DFT results

[PBEsol] barium gold thallium oxide Ba₂AuTlO₄ (No. 123), on the lattice of Ba2AuInO4: density of states within about 0.2 eV of the Fermi level = 0.036 states/eV per atom
[MS2] aluminum silicide Al₅Si (No. 65): density of states within about 0.2 eV of the Fermi level = 0.386 states/eV per atom
[HSE06] calcium tantalum nitride Ca₃TaN₃ (No. 63): calculated band gap = 1.22 eV
[HSE06] VRh (P2/m), +2% biaxial strain in the (001) plane, other dimensions held: lowest optical phonon at the zone centre (negative if imaginary) = 108.6 cm⁻¹
[r2SCAN] manganese telluride MnTe₅ (No. 10): formation energy = -0.15 eV/atom
[SOGGA11] Hf-Cu-Ru-Rh compound Hf₈CuRuRh₂ (No. 139): formation energy = -0.47 eV/atom
[r²SCAN+rVV10] trigonal GeSb₄Te₇, +0.8% uniaxial strain along [1-100]: calculated band gap = 0.31 eV [expt.: GeSb4Te7 (amorphous): optical gap 0.5 eV (film, optical transmission)]
[HSE06] KYSe2 (P-3m1): calculated smallest direct gap = 3.485 eV
[SCAN+rVV10] YHBrI (No. 186): volume = 24.4 Å³/atom
[PBEsol] Zr-Hf-Mo compound ZrHf₂Mo (No. 123) (remark: without LO-TO splitting): highest zone-center phonon = 172 cm-1
[r²SCAN+SOC] lanthanum silver gold silicide La₂Ag₃AuSi₄ (No. 21): calculated band gap = 0.00 eV
[rVV10] ZrSnSe₃Te (No. 156): formation energy = -0.72 eV/atom
[HSE06] BaSb₂O₆ (No. 123), -2% biaxial strain in the (001) plane: volume = 13.5 Å³/atom [expt.: unstrained BaSb2O6 (P-31m): volume 15.59 Å³/atom (294 K, diffraction)]
[PBEsol] osmium oxide Os₂O₅ (No. 12): formation energy = -0.93 eV/atom
[PET-OMat-S (machine-learned potential)] Fe-In-Al compound Fe₃InAl₂ (No. 123): formation energy = -0.08 eV/atom
[r2SCAN] strontium hafnium oxide SrHfO₃ (No. 148), +2% biaxial strain in the (0001) plane: static dielectric constant = 13.4 [expt.: unstrained SrHfO3 (orthorhombic perovskite, Pnma): static permittivity 26.2 (300 K, parallel-plate capacitance)]
[HSE06] La2Mn2O3Te2 (Immm): formation energy = -2.33 eV/atom
[PET-OMat-S (machine-learned potential)] CuInSn (P63mc): formation energy = 0.06 eV/atom
[PBEsol] hexagonal WC (No. 187), +1.6% uniaxial strain along [0001]: lowest optical phonon at the zone centre (negative if imaginary) = 558.1 cm⁻¹
[HSEsol] niobium ruthenium zinc germanide NbRu₄Zn₂Ge (No. 123): calculated band gap = 0.00 eV
[PBEsol] Li6PO5Cl (F-43m): lowest optical phonon at the zone centre (negative if imaginary) = -91.21 cm⁻¹, mean electronic relative permittivity = 2.759, long-wavelength refractive index (mean over directions) = 1.661, birefringence (extraordinary less ordinary index) = 0.000
[HSE06] BaSb₂Al₂O₇ (No. 155): calculated smallest direct gap = 4.742 eV
[HSE06] scandium gallium nitride Sc₃GaN₄ (No. 47), +2.4% biaxial strain in the (010) plane: calculated band gap = 1.60 eV
[MACE-MPA-0 (machine-learned potential)] Sr₂K₂NiO₂Te₂ (No. 139) (remark: not the ground state): shear modulus (Hill average) = 13.38 GPa, Young's modulus (Hill average) = 35.15 GPa, elastic constant C11 = 46.17 GPa, elastic constant C12 = 38.28 GPa, elastic constant C13 = 14.60 GPa, elastic constant C33 = 57.44 GPa
[MS0] HfTi2C3 (P3m1): volume = 14.1 Å³/atom
[r2SCAN] indium gallium aluminum oxide In₅GaAl₂O₁₂ (No. 1), +3% biaxial strain in the (100) plane: lowest optical phonon at the zone centre (negative if imaginary) = 102.0 cm⁻¹, mean electronic relative permittivity = 4.037, long-wavelength refractive index (mean over directions) = 2.009
[r2SCAN] Mg2Cd2Te3S (Cm): mean distance from S to its 4 nearest neighbours = 2.543 Å, mean distance from Te to its 4 nearest neighbours = 2.806 Å
[EV93] Li2AuCl (Fm-3m) (remark: doubtful): mean electronic relative permittivity = 6.842, long-wavelength refractive index (mean over directions) = 2.616
[PET-OMat-S (machine-learned potential)] SnGe₃S₂Se₂ (No. 160), -1% biaxial strain in the (0001) plane: energy relative to the unstrained cell = 0.829 meV/atom, mean in-plane stress, positive in tension = -0.550 GPa
[r2SCAN] sodium magnesium zirconium selenide Na₂MgZrSe₄ (No. 10), -0.5% biaxial strain in the (010) plane: energy relative to the unstrained cell = 0.339 meV/atom, mean in-plane stress, positive in tension = -0.474 GPa
[MACE-MPA-0 (machine-learned potential)] Rh-Ga-In compound RhGa₂In (No. 119): formation energy = -0.16 eV/atom
[r2SCAN] indium tin sulfide In₂SnS (No. 122) (remark: without LO-TO splitting): highest zone-center phonon = 224 cm-1